Computed values

Calculations on K2Ge2SiO7 (P21) with r2SCAN+rVV10 yield an average volume per atom of 14.7 Å³ per atom.

With r2SCAN+rVV10, we obtain for Bi3NaO3SICl (P21/m) an average volume per atom of 20.8 Å³ per atom.

Calculations on CoNiZnGa5 (Pmn21) with r2SCAN+rVV10 yield an average volume per atom of 15.0 Å³ per atom.

With r2SCAN meta-GGA, we obtain for Y5Ru3 (P4/mmm) an average volume per atom of 23.8 Å³ per atom.

With r2SCAN meta-GGA, we obtain for NbInSi (P4/nmm) an average volume per atom of 18.7 Å³ per atom.

Calculations on ordered K6Mg0.75Hg0.25I8 (Pm-3m) with r2SCAN+rVV10 yield an average volume per atom of 44.4 Å³ per atom.

With r2SCAN+rVV10, we obtain for Ti2Fe3Si (Immm) an average volume per atom of 11.7 Å³ per atom.

Calculations on wurtzite GaAs (P63mc) with r2SCAN meta-GGA yield an average volume per atom of 22.8 Å³ per atom. When GaAs (F-43m) is measured, the volume is 22.59 Å³/atom (diffraction).

Calculations on Co3O5C (Amm2) with r2SCAN+rVV10 yield an average volume per atom of 11.8 Å³ per atom.

With r2SCAN meta-GGA, we obtain for PdBa35O36 (Amm2) an average volume per atom of 20.4 Å³ per atom.

With r2SCAN0, we obtain for LiCa7Mg16F48 (P1) an average volume per atom of 12.7 Å³ per atom.

Calculations on Hg10GdLiSe4S8 (P1) with r2SCAN+rVV10 yield an average volume per atom of 26.5 Å³ per atom.

With r2SCAN meta-GGA, we obtain for Ir2AlO6 (Pbcn) an average volume per atom of 10.0 Å³ per atom.

With r2SCAN meta-GGA, we obtain for Cr3In2O12 (R-3) an average volume per atom of 16.7 Å³ per atom.

With r2SCAN meta-GGA, we obtain for Ir2SrO6 (P-31m) an average volume per atom of 14.1 Å³ per atom.

With r2SCAN+rVV10, we obtain for Cr4Sr2KP4 (C2/m) an average volume per atom of 22.1 Å³ per atom.